First-principles data

Formula  Symmetry  Case  Method  Remark  Result  experimental value
ScInAlN3  P3m1, No. 156  -3% [1-100] uniaxial strain  MS2  -  calculated band gap 1.93 eV  -
PbHf2SiO8  P2  -  PBE  doubtful  m_h* (harmonic average over directions) 1.909 m_e  -
Cd3MnTe4  Pmm2, No. 25  +1.5% biaxial strain parallel to (001)  PBEsol  -  m_h* (harmonic average over directions) 0.274 m_e; largest local spin magnetic moment μ_spin 4.114 μ_B; strain-induced change in total energy 1.755 meV atom⁻¹; average in-plane normal stress (+ tensile, − compressive) 0.564 GPa  -
ZrSi5N8  I-4, No. 82  -  GFN1-xTB (tight binding)  without LO-TO splitting  highest Γ-point phonon frequency 839 cm^-1  -
Li2NbBiO6  R-3, No. 148  -  GW (G0W0@PBE)  -  calculated band gap 2.23 eV  -
InGaAl2O6  R3, No. 146  external pressure of 2.5 GPa  MACE-MPA-0 (machine-learned potential)  -  mean atomic volume 9.9 Å³/atom  -
ordered AlP0.25As0.75  I-42m, No. 121  -  MACE-MPA-0 (machine-learned potential)  -  E_form -0.52 eV/atom  -
C  -  sheet, biaxial in-plane strain ε = +2.4%  SevenNet-0 (machine-learned potential)  without LO-TO splitting  highest Γ-point phonon frequency 1280 cm^-1  -
Ag5In3Sb4  Pmm2, No. 25  -  PBEsol  -  unit-cell edge length a 4.118 Å; unit-cell edge length b 4.139 Å; c-axis length 16.00 Å; density 8.347 g/cm^3; average nearest-neighbor distance 2.944 Å; minimum first-shell coordination distance d_min of Sb 2.891 Å  -
HfWO5  Pmn21  at 2.5 GPa  PBE  -  unit-cell edge length a 3.843 Å; unit-cell edge length b 3.924 Å; c-axis length 13.28 Å; density 7.333 g/cm^3; average nearest-neighbor distance 1.898 Å  -
h-BN  P63/mmc, No. 194  P63/mmc starting geometry  rev-vdW-DF2  -  calculated minimum direct band gap 3.517 eV  BN (hexagonal (h-BN), P63/mmc): smallest direct gap 6.4 eV (film, 300 K, photocurrent spectroscopy)
PbSe  P63/mmc, No. 194  -  r2SCAN  -  mean atomic volume 36.0 Å³/atom  PbSe (Fm-3m): volume 28.45 Å³/atom (120 K, diffraction)
Se  Pmma, No. 51  -1.2% biaxial strain parallel to (100)  vdW-DF2  doubtful  average v_F 8.893 10⁵ m/s  -
Ga2AlN3  P3m1, No. 156  -  PBE  -  lowest ω_opt(Γ) (< 0 if imaginary) 122.5 cm^-1  -
KBiZr2O6  Amm2, No. 38  -  SevenNet-l3i5+D3(BJ) (machine-learned potential)  -  mean atomic volume 14.7 Å³/atom  -
AuCu2In  F-43m, No. 216  -  PBE  -  density 11.34 g/cm^3; average nearest-neighbor distance 2.753 Å; unit-cell edge length a 6.358 Å; avg. NN distance at the In site (8 neighbors) 2.753 Å  -
rock-salt TiC  -  -  GFN1-xTB (tight binding)  -  mean atomic volume 9.8 Å³/atom  volume 10.13 Å³/atom (diffraction)
TiSi3O8  I-42d, No. 122  I212121 ordering  r2SCAN  -  relative energy vs. P-4m2 ordering -15.06 meV atom⁻¹  -
Ca2BiTaO6  I4/m, No. 87  in the unit cell of Sr2BiTaO6  HSE06@PBE  -  calculated minimum direct band gap 3.834 eV  -
LaLuAl2O6  Pm  -  r2SCAN  -  calculated minimum direct band gap 2.824 eV  -
HfPtS2Se2  -  sheet  SCAN  doubtful  electron affinity (EA) 5.07 eV  -
Ti2Al3C4  P63/mmc, No. 194  under biaxial strain of +1% in the (11-20) plane, other dimensions fixed  PET-MAD-S 1.6 (machine-learned potential)  -  strain-induced change in total energy 2.702 meV atom⁻¹; average in-plane normal stress (+ tensile, − compressive) 3.908 GPa  -
I2O5  P21/c, No. 14  +3% biaxial strain parallel to (010)  r2SCAN  -  mean atomic volume 16.3 Å³/atom  -
ordered AlAs0.5Sb0.5  Pmm2, No. 25  -  HSEsol  -  calculated minimum direct band gap 1.516 eV  -